Simulation summary

[HSE06+D3(BJ)] C14N2H6SeO in P1 (remark: doubtful): mh* (harmonic average over directions) = 0.661 m0
[HSE] monoclinic Cu2SiS3, at a pressure of 2.5 GPa: cell parameter a = 6.286 Å, cell parameter along the b axis = 11.12 Å, c-axis length = 6.240 Å, calculated density = 4.021 g/cm3, mean nearest-neighbour distance = 2.163 Å, distance from sulfur to the closest atom in its first coordination shell = 2.079 Å [experiment: Cu2SiS3 (low-temperature form, Cc): a = 5.29, c = 10.156 Å (298 K, on the paper's own axes); Cu2SiS3 (low-temperature, Cc) at ambient pressure: density 3.63 g/cm³]
[optB88-vdW] TiMoS3Se in R3m: electronic DOS in a window of about ±0.2 eV centered on the Fermi energy = 0.395 states/eV per atom
[TM] IrSbTe in P213: mh* (harmonic average over directions) = 0.276 m0
[GGA-PBEsol] Ba2TaO4 in I4/mmm, [001] axis strained uniaxially by +1.6%: volume = 16 Å³/atom
[PBEsol+DMFT] Fe3Co4Sn2 in P-3m1: largest screened d-shell local moment in the paramagnetic phase = 2.588 μB, maximum instantaneous local moment of a d shell = 2.770 μB
[N12-SX] half-Heusler ZrIrAs: calculated band gap = 1.1 eV
[LDA] Sn4PbAs2 in P1: electronic DOS in a window of about ±0.4 eV centered on the Fermi energy = 0.267 states/eV per atom
[optPBE-vdW] LaFe2Ge in P63/mmc: magnetic moment per atom = 0.6 Bohr magnetons per atom
[HSE] Cu4Hg2SnGeS8 in Amm2: calculated minimum direct energy gap = 0.934 eV
[PET-OMat-S+D3(BJ) (machine-learned potential)] wurtzite MgTe in P63mc, -4.5% uniaxial strain along [11-20]: volume = 33 Å³/atom [experiment: unstrained MgTe (P63mc): volume 33.00 Å³/atom (diffraction)]
[LAK] MgGeP2 in I-42d: calculated band gap = 2.1 eV [experiment: MgGeP2 (sphalerite, F-43m): band gap 2.0 eV]